First-principles data

With PBE, we obtain for orthorhombic AlSbO4 (P21212) a calculated smallest direct gap of 1.78 eV.
With HSE06, we obtain for orthorhombic Cu3Te4Cl3 (C2221) a calculated smallest direct gap of 1.64 eV.
With HSEsol, we obtain for Cs2AgI3 (Pnma) a calculated smallest direct gap of 3.66 eV and a crystal density of 4.63 g/cm^3.
Calculations on KMnCl4 (Aea2) with r2SCAN+U yield a calculated smallest direct gap of 1.21 eV.
With r2SCAN, we obtain for tetragonal RbLiSe (P4/nmm) a calculated smallest direct gap of 3.02 eV.
Calculations on orthorhombic InI (Cmcm) with r2SCAN yield a calculated smallest direct gap of 1.62 eV.
With HSE06, we obtain for orthorhombic LaInO3 (Pnma) a calculated smallest direct gap of 4.34 eV, a crystal density of 7.16 g/cm^3 and a ΔE vs. competing phases of -15 meV atom⁻¹.
With HSE06, we obtain for LuScO3 (Pnma) a calculated smallest direct gap of 6.54 eV, a crystal density of 7.46 g/cm^3 and a ΔE vs. competing phases of 52 meV atom⁻¹.
With r2SCAN+rVV10, we obtain for quaternary Heusler ZrVCrAl a calculated smallest direct gap of 1.29 eV.
Calculations on orthorhombic NaLuSn (Pnma) with HSE06 yield a calculated smallest direct gap of 1.14 eV.
With r2SCAN+D4, we obtain for monoclinic AlBr3 (P21/c) a calculated smallest direct gap of 4.69 eV.
Calculations on SrIBr (Pnma) with HSE06 yield a calculated smallest direct gap of 4.62 eV. Experiment gives SrIBr (Pnma) an optical gap of 5.7 eV (78 K).